Simulation summary

rhombohedral CaS2C2O6F6 [#148] by HSE06+D3(BJ) → calculated min. direct gap 8.790 eV
SnInBiTe4, 2D sheet by r2SCAN meta-GGA → formation energy from the elements -0.29 eV atom⁻¹
Sr4TlV3O12 [I4/mmm] by PBE+U → cell length a 7.988 Å, lattice parameter c 8.108 Å
tetragonal Sc5Pt4Sn [#123] by MACE-MPA-0 (machine-learned potential) → mean atomic volume 19.0 A^3/atom
rhombohedral Pb2ZnSnS4 [#166], in the Pb2CdSnS4 lattice by TM → calculated band-gap energy 0.25 eV
V8Cr [I4/mmm] by MACE-MPA-0 (machine-learned potential) (remark: without LO-TO splitting) → highest-frequency Γ mode without LO–TO splitting 268 cm^-1
trigonal CoAu5In2Bi2 [#156], at a pressure of 1 GPa by r2SCAN meta-GGA → calculated band-gap energy 0.00 eV
tetragonal In8P2As4BiSb [#121] by r2SCAN meta-GGA → formation energy from the elements -0.30 eV atom⁻¹
triclinic C4H4N2O3 [#2], at a pressure of 6 GPa by r²SCAN+D3(BJ) → directionally averaged hole effective mass (harmonic mean) 2.424 mₑ
Sn5SSe3Te [I4mm], +2% uniaxial strain along [001] by HSE06 hybrid DFT → mean transverse strain ε_trans -0.153 %
cubic Cu3PTe4 [#215] by HSE06 hybrid DFT → average DOS within approximately ±0.2 eV of the Fermi level 0.183 states/eV per atom
tetragonal Co4Al3Si [#123] by optPBE-vdW → average DOS within approximately ±0.2 eV of the Fermi level 0.492 states/eV per atom, spin polarization near the Fermi level 28.73 %, maximum local spin moment 0.503 Bohr magnetons, spin-orbit-induced magnetic anisotropy energy (positive for an easy axis) 0.000 meV atom⁻¹, MAE per unit volume (positive for easy-axis anisotropy) -0.005 MJ/m³, local orbital moment on the most magnetic species 0.008 Bohr magnetons
trigonal Ti3S2Te4 [#156] by MACE-MPA-0 (machine-learned potential) (remark: doubtful: it includes the strain energy of another functional's geometry) → formation energy from the elements -0.92 eV atom⁻¹
half-Heusler NbIrGe by DFT (PBEsol) → mean atomic volume 17.6 A^3/atom; vs observed: NbIrGe (Pnma): volume 15.52 Å³/atom (diffraction)
trigonal Sb3Ga3N5As [#156], in the In3Ga3N5As lattice by MS2 → average DOS within approximately ±0.4 eV of the Fermi level 0.295 states/eV per atom
Zr2Pt6B [Fm-3m] by r2SCAN meta-GGA (remark: doubtful: the cell is unstable against strain in DFT) → elastic stiffness coefficient c11 262.4 GPa, elastic stiffness coefficient c12 207.7 GPa, elastic stiffness coefficient c44 -299.5 GPa
monoclinic FrRbK2Cl4 [#10] by HSE06 hybrid DFT → formation energy from the elements -2.02 eV atom⁻¹
Ru3PtNiAl5 [P4mm], +4.5% shear strain between [001] and [100] by optPBE-vdW → average DOS within approximately ±0.2 eV of the Fermi level 0.405 states/eV per atom
Sc2VAsO8 [Amm2], +2.25% biaxial strain in the (001) plane, other dimensions held by r2SCAN meta-GGA → absorption edge at α = 10 μm⁻¹ 4.050 eV, reflectance at 589 nm 12.48 %, real part of the complex refractive index at 589 nm 2.092, Im(ñ) at 589 nm 0.000, real part of the complex refractive index at 193 nm 2.093, Im(ñ) at 193 nm 0.988
tetragonal TaW6Ti [#123] by vdW-DF3-opt1 → formation energy from the elements -0.10 eV atom⁻¹
Au3In4Sn [P4mm], on the lattice of Cu3In4Sn by rev-vdW-DF2 → calculated band-gap energy 0.00 eV
rhombohedral CsBiCl6 [#166] by RPA@r²SCAN → formation energy from the elements -1.05 eV atom⁻¹
monoclinic C12Cl8N4O2 [#12] by DFT (PBEsol) → directionally averaged hole effective mass (harmonic mean) 2.291 mₑ
RuO4 [C2/c], +1% biaxial strain in the (001) plane by r²SCAN+rVV10 → ΔE vs. the undeformed cell 0.011 meV atom⁻¹, mean in-plane normal stress in the tension-positive convention 0.412 GPa